Simulation summary

compound & space group & case & method & remark & result & measured \\
\hline
Bi$_{3}$Sb$_{3}$SeS$_{2}$Te$_{6}$ & - & 2D sheet & PBE & doubtful & electron affinity 4.02 eV & - \\
In$_{3}$Ga$_{3}$P$_{2}$As$_{4}$ & C222, No. 21 & - & r2SCAN & doubtful: it includes the strain energy of another functional's geometry & formation energy -0.40 eV/atom & - \\
TiTaNbC$_{3}$ & Imm2, No. 44 & (010) slab, slab thickness = 8.9 Å & rev-vdW-DF2 & - & calculated band gap 0.00 eV & - \\
TaMo$_{2}$ & Fmmm, No. 69 & (100) slab, slab thickness = 4.8 Å & PET-OMat-S (machine-learned potential) & - & surface energy 3.06 J/m2 & - \\
TiMoN & P3m1, No. 156 & neutral N vacancy (VN), cell size N$_{atoms}$ = 27 & PBEsol & - & density of states within about 0.4 eV of the Fermi level 0.535 states/eV per atom & - \\
CaHfIrZn & F$\bar{4}$3m, No. 216 & - & PBEsol & - & lowest optical phonon at the zone centre (negative if imaginary) 80.31 cm⁻¹ & - \\
Ba2GeSi & Amm2 & (010) surface, 10.0 Å film & PBEsol & - & work function 2.73 eV & - \\
InGaAsSb & P3m1, No. 156 & (11$\bar{2}$0) slab, slab thickness = 6.6 Å & PBE & - & ionization energy 4.92 eV & - \\
TiSiC$_{2}$ & P6$_{3}$mc, No. 186 & (10$\bar{1}$0) slab, slab thickness = 13.8 Å & PET-OMat-S (machine-learned potential) & - & surface energy 1.46 J/m2 & - \\
Cu$_{2}$TlSe$_{2}$ & I4/mmm, No. 139 & (100) slab, slab thickness = 7.6 Å & PBEsol & - & work function 5.03 eV & - \\
2H-gallium phosphide & - & (10$\bar{1}$0) slab, slab thickness = 13.3 Å & PBEsol & - & electron affinity 3.96 eV & GaP (F-43m): electron affinity 3.75 eV \\
alpha-Ta2C & P-3m1 & - & optB88-vdW & - & density of states within about 0.4 eV of the Fermi level 0.272 states/eV per atom & - \\
ordered InTe$_{0.5}$Se$_{0.5}$ & - & film, in (110) orientation,, roughly 9 Å in thickness, a {100} face of the cubic parent, outermost indium substituted with lanthanum & r²SCAN+SOC & doubtful: the k-mesh, or the interpolation on it, may be too coarse & work function 3.64 eV & - \\
rhombohedral tungsten disulfide & - & 2D sheet, 3-layer & PBE+D3(BJ) & doubtful & ionization energy 5.00 eV & WS2 (R3m): ionisation energy 5.74 eV (film, 1 layer) \\
wurtzite magnesium telluride & - & (11$\bar{2}$0) slab, slab thickness = 6.8 Å & PBEsol & - & electron affinity 3.13 eV & - \\
ordered Sn$_{0.5}$Si$_{0.5}$C & P$\bar{4}$m2, No. 115 & - & PET-OMat-S+D3(BJ) (machine-learned potential) & - & highest zone-centre vibration of the computed cell 723.7 cm⁻¹; energy of mixing from SiC and SnC in the F-43m structure 106.9 meV/atom & - \\
Li6SbBi & R-3m & neutral Bi-on-Sb antisite, under -0.5% of biaxial strain in the (0001) plane ({111} on the underlying cubic axes), 32-atom cell, from the pure elements & r2SCAN & doubtful: it includes the strain energy of another functional's geometry & formation energy 0.46 eV & - \\
luzonite-type In$_{0.25}$Ga$_{0.75}$N & - & - & SevenNet-l3i5+D3(BJ) (machine-learned potential) & - & transverse speed of sound in a polycrystal 3.482 km/s; elastic Debye temperature 498.7 K & - \\
Ag$_{3}$Cd & P6$_{3}$/mmc, No. 194 & (0001) slab, slab thickness = 4.7 Å & PET-OMat-S (machine-learned potential) & - & surface energy 0.65 J/m2 & - \\
Co$_{3}$Ni$_{4}$Cu$_{3}$ & P3m1, No. 156 & Pd-for-Ni substitution (PdNi) (site 3 of 4), x_Pd = 8.33% & PBEsol & - & lattice constant a 2.480 Å; lattice constant c 20.31 Å; mean distance from the doped site to its 12 nearest neighbours 2.511 Å; change in volume per atom 1.501 % & - \\
NaCl-type thorium mononitride & - & - & MACE-MPA-0 (machine-learned potential) & - & formation energy -1.63 eV/atom & formation enthalpy -391.2 kJ/mol (298 K) \\
YAuH2O4 & Pm & - & AM05 & doubtful: it includes the strain energy of another functional's geometry & energy of mixing from YHO2 and AuHO2 in the Pmn21 structure 81.59 meV/atom & - \\
α-SnO & P4/nmm & In substituting for Sn, 12.5% In & PBE+D3(BJ) & - & density of states within about 0.4 eV of the Fermi level 0.117 states/eV per atom & - \\
TiNbCo$_{4}$ & F$\bar{4}$3m, No. 216 & neutral Ti-on-Co antisite defect (TiCo), cell size N$_{atoms}$ = 24 & PBEsol & - & mean outward shift of the defect site's first shell of neighbours 0.013 Å; largest shift of a host atom 0.101 Å & - \\
Hf2ZrSnO8 & Pmmm & - & LDA & doubtful: it includes the strain energy of another functional's geometry & formation energy -3.36 eV/atom & - \\
Mg$_{8}$SnSi$_{2}$Ge & I4/mmm, No. 139 & - & PBE & - & formation energy -0.18 eV/atom & - \\
yttrium niobate & P2/c, No. 13 & (001) slab, slab thickness = 7.9 Å & SevenNet-l3i5 (machine-learned potential) & - & surface energy 0.78 J/m2 & - \\
ordered Ga$_{0.5}$Al$_{0.5}$P & Pmc2$_{1}$, No. 26 & - & GFN1-xTB (tight binding) & - & volume 21.9 Å³/atom & - \\
MgAl2 & P-3m1 & - & BLYP & - & density of states within about 0.2 eV of the Fermi level 0.405 states/eV per atom & - \\
zirconium nitride & P6$_{3}$/mmc, No. 194 & - & r2SCAN & - & volume 12.1 Å³/atom & ZrN (Fm-3m): volume 11.99 Å³/atom (diffraction) \\
LaNiBN & P4/nmm & (100) surface, 7.5 Å film & PBEsol & - & density of states within about 0.2 eV of the Fermi level 0.513 states/eV per atom & - \\
Sr$_{2}$Pb$_{3}$ & P4/mbm, No. 127 & (100) slab, slab thickness = 16.9 Å & optB88-vdW & - & work function 3.26 eV & - \\